4H-SiC (P63mc) | Vashishta (force field) (remark: without LO-TO splitting) | maximum zone-center phonon frequency (no LO-TO splitting): 1047 cm⁻¹; vs observed: SiC (3C (zinc blende), F-43m): highest zone-centre phonon 797.5 cm⁻¹ (292 K, FTIR reflectance)
Al₂AsSb (No. 31), -4.5% [010] uniaxial strain, lateral dimensions fixed | GGA-PBEsol (remark: without LO-TO splitting) | maximum zone-center phonon frequency (no LO-TO splitting): 379 cm⁻¹
CdH₂O₂, nanosheet | PBEsol+D3(BJ) (remark: without LO-TO splitting) | maximum zone-center phonon frequency (no LO-TO splitting): 3664 cm⁻¹
SnZrBa₂O₆ (No. 123) | PET-OMat-S+D3(BJ) (machine-learned potential) (remark: without LO-TO splitting) | maximum zone-center phonon frequency (no LO-TO splitting): 691 cm⁻¹
tantalum arsenide (No. 109), +1% (001) biaxial strain | GGA-PBEsol (remark: without LO-TO splitting) | maximum zone-center phonon frequency (no LO-TO splitting): 257 cm⁻¹; vs observed: unstrained TaAs (non-centrosymmetric body-centred tetragonal, I41md): highest zone-centre phonon 260.9 cm⁻¹ (single crystal, 300 K, polarized Raman scattering)
Zn₂STe (No. 156), -2.25% (112̄0) biaxial strain | GGA-PBEsol (remark: without LO-TO splitting) | maximum zone-center phonon frequency (no LO-TO splitting): 312 cm⁻¹
ZnMgGe₂O₆ (No. 146) | GGA-PBEsol (remark: without LO-TO splitting) | maximum zone-center phonon frequency (no LO-TO splitting): 680 cm⁻¹
open-framework silicon (Si24) (No. 63), biaxially strained by -2.25% in the (001) plane, cell otherwise fixed | GGA-PBE (remark: without LO-TO splitting) | maximum zone-center phonon frequency (no LO-TO splitting): 557 cm⁻¹; vs observed: unstrained Si (diamond cubic, Fd-3m): highest zone-centre phonon 520.4 cm⁻¹ (Raman spectroscopy)
Hf₂SrBaO₆ (No. 123) | GGA-PBEsol (remark: without LO-TO splitting) | maximum zone-center phonon frequency (no LO-TO splitting): 783 cm⁻¹
SnSi₃ (No. 42), under +3.6% shear between [100] and [001] | PET-MAD-S 1.6 (machine-learned potential) (remark: without LO-TO splitting) | maximum zone-center phonon frequency (no LO-TO splitting): 463 cm⁻¹
GaSc₂YN₄ (No. 139) | PET-OMAD-S (machine-learned potential) (remark: without LO-TO splitting) | maximum zone-center phonon frequency (no LO-TO splitting): 522 cm⁻¹
NaO (Immm) | SevenNet-l3i5 (machine-learned potential) (remark: without LO-TO splitting) | maximum zone-center phonon frequency (no LO-TO splitting): 780 cm⁻¹; vs observed: NaO (P-62m): highest zone-centre phonon 793 cm⁻¹ (powder, Raman spectroscopy)